Computed values

1. Li₂MgGeO₄ (lithium magnesium germanate) (space group P2/c): HSE06 computed band gap 6.09 eV [observed: Li2MgGeO4 (orthorhombic Pmn2_1, Pmn21): band gap 5.47 eV (powder, 300 K, diffuse reflectance spectroscopy)]
2. MnOsSiTi (space group F4̄3m): PBE maximum atomic magnetic moment μ_max 0.88 μ_B, magnetization 0.19 T, magnitude of the spin polarization at the Fermi level 63 %, energy by which FM order is favored over the best competing order 3 meV per magnetic atom
3. CoNa₂S₂ (space group Ibam), transition: Néel: r²SCAN linear response paramagnetic Curie temperature θ_p from linear-response theory -505 K, magnon bandwidth from linear-response theory 91 meV, spin-wave speed c from linear-response exchange parameters 39.7 km s⁻¹
4. AgRbTe (space group P4/nmm): HSEsol E_f -0.72 eV/atom
5. Ag₂As₂Ba (space group I4/mmm): HSE06 atomic volume 23.6 Å³/atom [observed: volume 23.02 Å³/atom (295 K, diffraction)]
6. La3Cd (space group Pm-3m), no spin: r2SCAN calculated density 6.75 g/cm^3, cohesive energy E_c 3.37 eV/atom, DOS at the Fermi level 1.172 per eV per atom
7. ScW2O6 (space group Pc): r²SCAN+U calculated density 8.03 g/cm^3
8. As₃Rh₆SnTh (space group P6̄m2): r2SCAN E_f -0.72 eV/atom